Calculated properties

With r²SCAN+rVV10, we obtain for Sr/Ti co-substituted wurtzite GaN with cation-site fractions of 12.5% Sr and 12.5% Ti (no applied stress, one SQS realization with cell contents Ga36Sr6Ti6N48) (remark: not checked against measurements) a lattice parameter a of 3.295 Å and a cell parameter c of 5.273 Å.
Calculations on orthorhombic La3Pd4Zn4 [#71] (a is the shortest and c the longest lattice vector) with r2SCAN meta-GGA yield a lattice parameter a of 4.194 Å, a unit cell dimension b of 7.440 Å and a cell parameter along the c axis of 14.440 Å. Experiment gives it a = 14.407, b = 7.436, c = 4.195 Å (single crystal, single-crystal X-ray diffraction, on the paper's own axes).
With DFT-LDA, we obtain for cubic (B1) Al0.75Sc0.25N with 18.8% Zn on the cation sublattice and 6.25% compensating vacancies on the N sublattice (no applied stress, one SQS realization with cell contents Al27Sc12Zn9N45) (remark: not checked against measurements) a lattice parameter a of 4.188 Å.
With DFT (PBEsol), we obtain for CsCl-type YTl [#221] a lattice parameter a of 3.737 Å. Experimentally, it has a = 3.751 Å (diffraction).
With r2SCAN meta-GGA, we obtain for HfO2 (Pca2₁) doped with Ti at 6.25% of the cation sublattice ((001) growth plane, -2% biaxial strain, disorder represented by a single quasi-random Hf30Ti2O64 supercell) (remark: not checked against measurements) a lattice parameter a of 5.137 Å, a cell length b of 4.911 Å and a cell parameter c of 5.107 Å.
With DFT-LDA, we obtain for layered hexagonal (held flat) AlN with Dy on 16.7% of the cation sites (stress-free, one quasi-random Al40Dy8N48 cell) (remark: not checked against measurements) a lattice parameter a of 3.382 Å and a cell parameter c of 4.332 Å.
With r²SCAN+rVV10, we obtain for zinc blende GaN doped with 33.3% Y on the cation sites (no applied stress, one SQS realization with cell contents Ga32Y16N48) (remark: not checked against measurements) a lattice parameter a of 4.736 Å.
Calculations on AlN with 25% cation-site Sc doping in the layered-hexagonal (h-BN-type) phase, layers held planar (pinned to the wurtzite polymorph's (0001) surface mesh, biaxial in-plane strain of +1%, cation disorder from a single Al36Sc12N48 SQS) with r²SCAN+rVV10 (remark: not checked against measurements) yield a lattice parameter a of 3.252 Å and a cell parameter c of 4.417 Å.
Calculations on Pca2₁ HfO2 with 18.8% Nd on cation sites, compensated by vacancies on 4.69% of O sites (no applied stress, one SQS realization with cell contents Hf26Nd6O61) with DFT-LDA (remark: not checked against measurements; the polar phase is strongly distorted) yield a lattice parameter a of 5.213 Å, a cell length b of 5.072 Å and a cell parameter c of 5.116 Å.
With r2SCAN meta-GGA, we obtain for Zn/Hf co-substituted wurtzite GaN with cation-site fractions of 16.7% Zn and 16.7% Hf (no applied stress, one SQS realization with cell contents Ga32Zn8Hf8N48) (remark: not checked against measurements) a lattice parameter a of 3.266 Å and a cell parameter c of 5.228 Å.
With DFT (PBEsol), we obtain for rutile-phase TiO2 with 6 substitutional Sn on the Ti sublattice per 8-formula-unit supercell (stress-free monoclinic Cm structure, one SQS configuration, indexed on the ideal rutile cell with a ≤ b) (remark: not checked against measurements) a lattice parameter a of 4.729 Å, a unit-cell dimension b of 4.729 Å, a unit-cell edge length c of 3.150 Å, a formula-unit volume of 35.22 Å^3 and a max. cell-angle deviation from 90° of 0.1 °.
Calculations on w-ZnO:Mg with Mg at 33.3% of cation sites (no applied stress, one SQS realization with cell contents Zn32Mg16O48) with r2SCAN meta-GGA (remark: not checked against measurements) yield a lattice parameter a of 3.247 Å and a cell parameter c of 5.174 Å.
Calculations on anatase TiO2 with 3 Ti replaced by Si in a supercell of 8 formula units (P2, one SQS, σij = 0, ideal anatase frame with a ≤ b) with DFT-LDA (remark: not checked against measurements) yield a lattice parameter a of 3.646 Å, a unit-cell dimension b of 3.646 Å, a unit-cell edge length c of 9.070 Å, a formula-unit volume of 30.15 Å^3 and a max. cell-angle deviation from 90° of 0.1 °.
Calculations on halite-type Al0.83Sc0.17N with gallium replacing 50% of the host cations (no applied stress, one SQS realization with cell contents Ga24Al16Sc8N48) with DFT (PBEsol) yield a lattice parameter a of 4.216 Å.
Calculations on orthorhombic Pd3B [#62] (lattice parameters ordered b > a > c) with r2SCAN meta-GGA yield a lattice parameter a of 5.485 Å, a unit cell dimension b of 7.636 Å and a cell parameter along the c axis of 4.857 Å. Measurements on it find a = 5.464, b = 7.563, c = 4.851 Å (polycrystal, 293 K, Guinier powder X-ray diffraction, on the paper's own axes).
With r2SCAN meta-GGA, we obtain for ZnO with 25% cation-site Mg doping in the layered-hexagonal (h-BN-type) phase, layers held planar (no applied stress, one SQS realization with cell contents Zn36Mg12O48) (remark: not checked against measurements) a lattice parameter a of 3.441 Å and a cell parameter c of 4.378 Å.